cubic BiPt₄La (space group F-43m) by r²SCAN -> La 5d projected DOS at the Fermi level (states/eV per La atom) 0.25, La 4f projected DOS at the Fermi level (states/eV per La atom) 0.047, Pt 5d projected DOS at the Fermi level (states/eV per Pt atom) 0.30, Bi 6s projected DOS at the Fermi level (states/eV per Bi atom) 0.022, Bi 6p projected DOS at the Fermi level (states/eV per Bi atom) 0.51
orthorhombic NiCa₂B₁₀ (space group Pbam) by r²SCAN -> average partial charge on calcium by Bader partitioning 1.51 e, average partial charge on nickel by Bader partitioning 0.01 e, average partial charge on boron by Bader partitioning -0.30 e
hexagonal GaCoU (space group P-62m) by r²SCAN -> magnetic polarization J 0.37 T, electron spin polarisation at ε_F -6 %; vs observed: saturation moment per atom = 0.1867 μB (1.8 K, spontaneous magnetisation along c)
MgTi4Zn5 (space group P4/mmm) by r²SCAN (remark: metallic, and in good metals electrons carry most of the heat) -> B/G ratio 1.62, longitudinal elastic wave velocity (v_l) 5.66 km/s, transverse sound velocity 3.29 km/s, mean acoustic wave velocity 3.65 km/s, Debye temperature θ_D 435 K, minimum lattice thermal conductivity 1.1 W m-1 K-1
CaIn2Ge2 (space group P-3m1) by r²SCAN -> compression modulus 51 GPa
cubic Pb₃Lu (space group Pm-3m) by r²SCAN -> formation enthalpy -0.22 eV per atom
Zr2NiAsP (space group P63/mmc) by r²SCAN -> elastic tensor component C11 287 GPa, elastic tensor component C12 111 GPa, elastic tensor component C13 112 GPa, elastic tensor component C33 203 GPa, elastic tensor component C44 104 GPa
KIrH2Cl8 (space group P-1) by r²SCAN+rVV10 -> average spin moment per Ir atom including induced moments 2 Bohr magnetons
monoclinic BiLaNa₂S₄ (space group P2/m) by r²SCAN+rVV10 -> energy separation between the two highest valence bands 0.69 eV
monoclinic SrCsPSe₄ (space group P2₁/m) by r²SCAN+rVV10 -> average electron effective mass 0.67 m_e
triclinic C₈H₆O₆Pb (space group P-1) by r²SCAN+rVV10 -> V_zz(Pb) 18.1 ×10²¹ V/m², EFG asymmetry (Pb) 0.68
cubic TiEuF₆ (space group Fm-3m), Mössbauer hyperfine parameters of 151Eu by r²SCAN -> isomer shift (IS) at the Eu site relative to EuF₃ -10.9 mm/s, eQV_zz(Eu) 0.00 mm/s
Y2Mg3Ag9 (space group C222) by r²SCAN -> unscreened intraband plasma energy 4.60 eV, lowest bare plasma energy over all polarisations 4.48 eV, lowest-energy plasmon 9.13 eV, plasmonic quality factor −ε_1/ε_2 at 633 nm 1.4, solar absorptance at zero transmittance 27 %, T_lum (film thickness 10 nm) 39 %
hexagonal Zn₆Cu₂Pd (space group P-62m) by r²SCAN -> NN Cu–Zn separation 2.51 Å, NN Pd–Zn separation 2.61 Å
ScHf3Ga12 (space group P4mm) by r²SCAN -> average partial charge on scandium by Bader partitioning 1.39 e, average partial charge on hafnium by Bader partitioning 1.29 e, average partial charge on gallium by Bader partitioning -0.44 e
orthorhombic Na₈As₂Te (space group Immm) by r²SCAN+rVV10 -> calculated lowest direct energy gap with spin–orbit effects 0.89 eV
B2 AuLu (space group Pm-3m) by r²SCAN (remark: metallic, and in good metals electrons carry most of the heat) -> B/G ratio 2.61, longitudinal elastic wave velocity (v_l) 3.36 km/s, transverse sound velocity 1.69 km/s, mean acoustic wave velocity 1.89 km/s, Debye temperature θ_D 203 K, minimum lattice thermal conductivity 0.48 W m-1 K-1
tetragonal Ag₄RuY₅ (space group P4/mmm) by r²SCAN -> average QTAIM atomic volume of Y 16.6 Å3, average QTAIM atomic volume of Ru 28.4 Å3, average QTAIM atomic volume of Ag 29.5 Å3
tetragonal Ag₄Mg₅ (space group I4/mmm) by r²SCAN -> average partial charge on magnesium by Bader partitioning 1.23 e, average partial charge on silver by Bader partitioning -1.53 e
trigonal ZrPuAcO₆ (space group P-31c) by r²SCAN -> DOS effective mass m_d* of the conduction band 26 m_e, effective density of states in the conduction band at 300 K 3.4e+21 per cm³, energy of the next same-spin conduction band above the lowest conduction band 0.00 eV, m_h* 21 m_e, valence-band density-of-states effective mass 12 m_e, N_V (300 K) 1e+21 per cm³
GaHfSbO6 (space group P42nm) by r²SCAN -> compression modulus 216 GPa
tetragonal Ga₂Pd₅Mg (space group I4/mmm) by r²SCAN -> average QTAIM atomic volume of Mg 5.2 Å3, average QTAIM atomic volume of Pd 17.3 Å3, average QTAIM atomic volume of Ga 13.3 Å3
Mg₂Sr Laves phase by r²SCAN -> real dielectric function ε_1(633 nm) -13, optical dielectric constant (imaginary part, 633 nm) 6.0
Li2V2Se3S (space group P3m1) by r²SCAN -> energy above the hull (EAH) 59 meV atom⁻¹, cohesive energy 4.04 eV per atom, density 4.67 g/cm³